When NpAsTe [P4/nmm] is calculated with HSE06, the average DOS within approximately ±0.2 eV of the Fermi level is 0.622 states/eV per atom, the spin polarization P close to the Fermi level is 77.09 % and the largest atomic spin magnetic moment is 3.328 μ_B. We ran PBEsol+D3(BJ) on CuMgSTe [P4/mmm] (under an applied pressure of 4.5 GPa) and found that its average DOS within approximately ±0.2 eV of the Fermi level is 0.365 states/eV per atom and its mean Fermi speed is 6.048 10⁵ m/s. We ran N12 on Ti<sub>2</sub>CuTe<sub>4</sub> [C2/m] and found that its average DOS within approximately ±0.2 eV of the Fermi level is 0.762 states/eV per atom. We ran BEEF-vdW on Pt<sub>5</sub>PdFe<sub>3</sub>Mn [Pmm2] (remark: not the ground state) and found that its average DOS within approximately ±0.2 eV of the Fermi level is 0.769 states/eV per atom, its spin polarization P close to the Fermi level is -43.12 % and its largest atomic spin magnetic moment is 3.805 μ_B. We ran r2SCAN on HfZr [P-6m2] and found that its average DOS within approximately ±0.2 eV of the Fermi level is 0.773 states/eV per atom and its mean Fermi speed is 3.702 10⁵ m/s. We ran r2SCAN on CdPd<sub>3</sub> [Pm-3m] and found that its average DOS within approximately ±0.2 eV of the Fermi level is 0.932 states/eV per atom. When AlFe [Pm-3m] (uniaxially strained by +2% along [110]) is calculated with PBEsol, the average DOS within approximately ±0.2 eV of the Fermi level is 1.112 states/eV per atom, the mean Fermi speed is 3.095 10⁵ m/s, the spin polarization P close to the Fermi level is -74.27 %, the largest atomic spin magnetic moment is 0.737 μ_B, the E<sub>strain</sub> is 3.995 meV/atom and the uniaxial normal stress (compression negative) is 5.456 GPa. Experiment gives unstrained AlFe (Pm-3m) an ordered moment of 0 μB (for Fe). We ran r2SCAN on InCuGe<sub>2</sub>O<sub>6</sub> [R3] and found that its average DOS within approximately ±0.2 eV of the Fermi level is 0.435 states/eV per atom. When Ag2CuAsTe4 [I-4] (lattice fixed to that of Ag2CuPTe4) is calculated with r2SCAN, the average DOS within approximately ±0.2 eV of the Fermi level is 0.186 states/eV per atom. When La5Ag4Cd [P4/mmm] (+2% biaxial strain in the (001) plane, other dimensions held) is calculated with v2-sregTM, the average DOS within approximately ±0.2 eV of the Fermi level is 1.220 states/eV per atom. When Mo<sub>2</sub>Ru<sub>2</sub>Si<sub>3</sub>Ge [P4mm] (lattice parameters set to Co<sub>2</sub>Mo<sub>2</sub>Si<sub>3</sub>Ge values) is calculated with LDA (remark: doubtful), the average DOS within approximately ±0.2 eV of the Fermi level is 0.568 states/eV per atom. When ScSnN2 [P4/mmm] is calculated with SCAN, the average DOS within approximately ±0.2 eV of the Fermi level is 0.278 states/eV per atom and the mean Fermi speed is 7.637 10⁵ m/s. We ran HSE06 on NbCa<sub>2</sub>O<sub>4</sub> [I4/mmm] (lattice parameters set to Sr<sub>2</sub>NbO<sub>4</sub> values) and found that its average DOS within approximately ±0.2 eV of the Fermi level is 0.373 states/eV per atom. We ran r2SCAN on LaRu2Ge [Cmcm] and found that its average DOS within approximately ±0.2 eV of the Fermi level is 0.611 states/eV per atom. We ran r2SCAN on Sr<sub>3</sub>Si<sub>2</sub>SnGe [Imm2] and found that its average DOS within approximately ±0.2 eV of the Fermi level is 0.506 states/eV per atom. We ran LDA on SnRh<sub>2</sub>U<sub>2</sub> [P4/mbm] (under biaxial strain of +4.5% in the (001) plane) (remark: doubtful: the average over energy may be far from the value at the Fermi level itself, and can even change the other way) and found that its average DOS within approximately ±0.2 eV of the Fermi level is 2.273 states/eV per atom. When W<sub>3</sub>CrC<sub>2</sub>N<sub>2</sub> [P3m1] is calculated with r2SCAN+rVV10, the average DOS within approximately ±0.2 eV of the Fermi level is 0.324 states/eV per atom. We ran MS1 on Al<sub>5</sub>IrTi<sub>4</sub> [P4/mmm] and found that its average DOS within approximately ±0.2 eV of the Fermi level is 0.720 states/eV per atom. When LuN<sub>2</sub> [Fm-3m] is calculated with PBEsol+SOC, the average DOS within approximately ±0.2 eV of the Fermi level is 1.264 states/eV per atom. We ran PBEsol on Al<sub>2</sub>CoPt<sub>2</sub>MnTi<sub>2</sub> [P-4m2] and found that its average DOS within approximately ±0.2 eV of the Fermi level is 0.657 states/eV per atom, its spin polarization P close to the Fermi level is -21.98 % and its largest atomic spin magnetic moment is 0.990 μ_B. When hexagonal WC [P-6m2] is calculated with TASK, the average DOS within approximately ±0.2 eV of the Fermi level is 0.120 states/eV per atom. When GaZn<sub>3</sub>Y<sub>4</sub> [R-3m] is calculated with mBEEF, the average DOS within approximately ±0.2 eV of the Fermi level is 0.800 states/eV per atom. We ran r2SCAN-L on GaAu<sub>4</sub>Ca<sub>2</sub>Ge<sub>3</sub> [P-4m2] and found that its average DOS within approximately ±0.2 eV of the Fermi level is 0.417 states/eV per atom. We ran optB88-vdW on FeTi<sub>2</sub> [I4/mmm] and found that its average DOS within approximately ±0.2 eV of the Fermi level is 1.160 states/eV per atom and its mean Fermi speed is 2.519 10⁵ m/s. When CuPd<sub>5</sub> [P-62m] is calculated with HSEsol, the average DOS within approximately ±0.2 eV of the Fermi level is 1.222 states/eV per atom. When CaPdNi [Imma] is calculated with r2SCAN, the average DOS within approximately ±0.2 eV of the Fermi level is 0.686 states/eV per atom. When PtBaSi<sub>3</sub> [I4mm] (under biaxial strain of -1.5% in the (001) plane) is calculated with rMS-RPBEl, the average DOS within approximately ±0.2 eV of the Fermi level is 0.312 states/eV per atom, the E<sub>strain</sub> is 5.468 meV/atom and the average in-plane stress (tensile positive) is -3.042 GPa. When NiCo<sub>2</sub>Mo<sub>3</sub> [P-6m2] (lattice parameters set to Mo<sub>3</sub>Ru<sub>2</sub>Ni values) is calculated with r2SCAN, the average DOS within approximately ±0.2 eV of the Fermi level is 1.066 states/eV per atom, the spin polarization P close to the Fermi level is -10.84 %, the elastic modulus C<sub>11</sub> is 110.8 GPa, the elastic modulus C<sub>12</sub> is 266.3 GPa, the elastic modulus C<sub>13</sub> is 77.14 GPa and the elastic modulus C<sub>33</sub> is -47.61 GPa. We ran LDA on Fe3C [P6322] and found that its average DOS within approximately ±0.2 eV of the Fermi level is 0.844 states/eV per atom, its spin polarization P close to the Fermi level is -29.77 % and its largest atomic spin magnetic moment is 1.811 μ_B. We ran LDA (VWN) on La3RuSn [Pm-3m] (at 2 GPa) and found that its average DOS within approximately ±0.2 eV of the Fermi level is 0.588 states/eV per atom. When AlSb [R-3m] (under an applied pressure of 4 GPa) is calculated with LDA+SOC, the average DOS within approximately ±0.2 eV of the Fermi level is 0.506 states/eV per atom and the mean Fermi speed is 13.80 10⁵ m/s. When AlCo<sub>4</sub>Mn<sub>3</sub> [Cmmm] (+2.25% biaxial strain parallel to (001), zero out-of-plane strain) is calculated with r2SCAN, the average DOS within approximately ±0.2 eV of the Fermi level is 0.654 states/eV per atom, the spin polarization P close to the Fermi level is 61.18 % and the largest atomic spin magnetic moment is 3.064 μ_B.